| Crystal | Space group | System | Method | Remark | Result | measured |
|---|---|---|---|---|---|---|
| MnAl | P4/mmm | -1.2% isotropic strain within the (001) plane | WC | not the ground state | density of states N(E) averaged over approximately E_F ± 0.4 eV 1.307 states/eV per atom; largest atomic spin magnetic moment 1.573 μB | unstrained MnAl (τ, P4/mmm): ordered moment 1.94 μB (for Mn) |
| ZnCu2Cl4 | I-42m | - | GFN1-xTB (tight binding) | - | bulk elastic modulus 21 GPa | - |
| GaIn7Te3Se5 | P3m1 | +3% biaxial strain in (0001), no Poisson relaxation | HSE06+D3 | - | calculated bandgap 0.4 eV | - |
| La4Al2O | I4/mmm | +2.4% shear strain between [110] and [001] | DFT-r2SCAN | - | mean NN distance 2.808 angstrom; shortest Al–neighbor distance in the first coordination shell 3.194 angstrom; first-shell Al bond distance (max.) 3.563 angstrom | - |
| TaScO4 | Cmmm | uniaxial [010] strain of +2%, laterally clamped | SevenNet-0 (machine-learned potential) | - | total energy per atom referenced to zero strain 3.621 meV/atom; applied uniaxial stress (σ > 0 for tension) 4.534 GPa | - |
| Bi2AuCuSr4 | P4/mmm | - | mBJ | doubtful: the gap is so narrow that the bands may be crossed or inverted | calculated bandgap 0.1 eV | - |
| stannite-type SnCdCu2Te4 | - | - | AM05 | - | average volume per atom 30 Å^3/atom | - |
| Be4NaAs3 | P4/mmm | - | DFT-PBEsol | doubtful: the gap is so narrow that the bands may be crossed or inverted | calculated lowest direct bandgap 0.987 eV | - |
| Mg3IrTa4 | Pmmm | - | DFT-HSE06 | - | calculated bandgap 0.0 eV | - |
| Li2InNiF8 | Cmmm | at 9 GPa | LDA+U | - | largest atomic spin magnetic moment 2.295 μB | - |
| TiAu2 | I4/mmm | - | TM | - | magnetic moment 0.1 μ_B/atom | - |
| Ru4MoV5 | P4/mmm | - | DFT-r2SCAN | - | average volume per atom 14 Å^3/atom | - |
| MgAs2O6 | P-421m | - | B1WC | - | calculated bandgap 1.8 eV | - |
| Sb2S3 | - | isolated sheet, uniaxial strain ε_xx = -0.8%, x ∥ shortest lattice vector | DFT-r2SCAN | - | electron affinity (EA) 4.0 eV | - |
| PdFe7 | Pmmm | - | DFT-PBEsol | - | calculated bandgap 0.0 eV | - |
| La2AsPO8 | I-4 | - | DFT-PBEsol | - | average volume per atom 13 Å^3/atom | - |
| CsBiCl6 | R-3m | - | PBE0 | - | calculated lowest direct bandgap 2.711 eV | - |
| PbGe3SSe3 | Cm | - | DFT-r2SCAN | doubtful: it relaxed to a cell whose proportions differ from the given one's by over 8%; without LO-TO splitting | ω_max(Γ) 238 cm-1 | - |
| AgSbS2 | Pnma | +0.5% biaxial strain in the (010) plane | DFT-r2SCAN | - | average volume per atom 24 Å^3/atom | unstrained AgSbS2 (C2/c): volume 23.17 Å³/atom (diffraction) |
| Cu2NiFe | P4mm | - | EAM (force field) | - | frequency of the lowest Γ-point optical mode (negative values denote imaginary frequencies) 125.8 cm-1 | - |
| Co2W2NbTa3 | Pmm2 | lattice fixed to that of Ta3NbW2Ru2 | DFT-HSE06 | - | calculated bandgap 0.0 eV | - |
| Ba2CuOsO6 | I4/m | - | DFT (LDA) | - | density of states N(E) averaged over approximately E_F ± 0.2 eV 0.828 states/eV per atom; degree of spin polarisation around E_F 23.88 %; largest atomic spin magnetic moment 0.405 μB | - |
| Zr4S2Se5Te | P3m1 | -1.5% isotropic strain within the (0001) plane | DFT (LDA) | - | density of states N(E) averaged over approximately E_F ± 0.4 eV 0.212 states/eV per atom | - |
| BaHOI | P63mc | - | PBEsol+D3(BJ) | doubtful: it includes the strain energy of another functional's geometry | ΔH_f -2.0 eV per atom | - |
| Sn4H8N2S2 | C2/c | - | rVV10 | - | average volume per atom 16 Å^3/atom | - |
| Au2CdTe2 | P21/m | on the lattice of In2CdTe2 | OFR2 | - | calculated bandgap 0.0 eV | - |
| tetradymite-type Bi2Te2Se | R-3m | [1-100] axis strained uniaxially by -0.75% | HSE06+D3 | - | calculated bandgap 0.7 eV | Bi2Te2Se (R-3m): band gap 0.3 eV (n-type) |
| ordered Ta0.5Nb0.5S2 | P-3m1 | +2% isotropic strain within the (0001) plane | r2SCAN+D3(BJ) | - | density of states N(E) averaged over approximately E_F ± 0.4 eV 0.681 states/eV per atom; total energy per atom referenced to zero strain 12.93 meV/atom; average in-plane normal stress (+ tensile, − compressive) 5.010 GPa | - |
| Hf5RhRu4 | P4/mmm | +2% biaxial strain in the (001) plane | DFT-PBEsol | - | average volume per atom 17 Å^3/atom | - |
| ordered GaAs0.5Sb0.5 | R3m | -1% isotropic strain within the (10-10) plane | MACE-MPA-0 (machine-learned potential) | - | average volume per atom 26 Å^3/atom | - |
| Cu5PdNi2 | I4/mmm | - | rev-vdW-DF2 | - | ΔH_f 0.0 eV per atom | - |
| CH2ClI | Pna21 | +0.5% isotropic strain within the (001) plane | HSE06+D3(BJ) | - | calculated lowest direct bandgap 4.721 eV; reciprocal of the direction-averaged inverse hole effective mass 2.622 m_0 | - |